Simulation summary

Ba2BiNbO6 (R3, rhombohedral); optB88-vdW; theoretical E_gap 2.9 eV; vs expt.: Ba2BiNbO6 (double perovskite, R-3): band gap = 2.8 eV (film, 300 K, UV-vis-NIR absorption)
Pd3Au2AgIn2 (R3m, rhombohedral); AM05; near-Fermi-level density of states (DOS, window half-width ≈ 0.2 eV) 0.361 states/eV per atom
carbon ditelluride (P4_2/mnm, tetragonal), at 2 GPa; B3LYP; theoretical E_g (direct) 1.995 eV
RbKNaAuF6 (F-43m, cubic); SevenNet-0 (machine-learned potential); lowest zone-center optical phonon frequency (negative if imaginary) -114.3 cm^-1
C2H6Cl2SO (P2_1, monoclinic); HSE06+D3(BJ); theoretical E_gap 3.7 eV
scheelite calcium tungsten oxide, +3% uniaxial strain along [001]; DFT (r2SCAN); unit-cell parameter a 5.226 angstrom; c-axis lattice parameter 11.70 angstrom; ρ 5.985 g/cm3; mean NN distance 1.908 angstrom; smallest first-neighbour distance of oxygen 1.799 angstrom; longest O–X distance (X = first-shell neighbor) 1.799 angstrom; vs expt.: unstrained CaWO4 (scheelite, I41/a): a = 5.25, c = 11.4 Å, density = 6.1 g/cm³ (single crystal)
CaYCu2Ga4 (Amm2); PET-MAD-S 1.6 (machine-learned potential); bulk elastic modulus 76 GPa
Ba2Zn7Tl (P-4m2, tetragonal); PET-OMat-S (machine-learned potential); bulk elastic modulus 35 GPa
Bi3SbTe3 (P2_1/m, monoclinic); hybrid DFT (HSE06); average volume per atom 37 Å^3/atom
Al5SeS4 (Immm, orthorhombic); DFT (LDA); near-Fermi-level density of states (DOS, window half-width ≈ 0.2 eV) 0.423 states/eV per atom
Sc6CSb (R-3, rhombohedral), on the lattice of Ti6CSb; hybrid DFT (HSE06); theoretical E_gap 0.0 eV
Mo4CoGaS8 (F-43m, cubic); PBEsol+DMFT; highest long-lived on-site d-electron moment in the paramagnetic (PM) phase 0.799 μ_B; largest instantaneous d-shell magnetic moment 1.705 μ_B; QP mass enhancement 1.555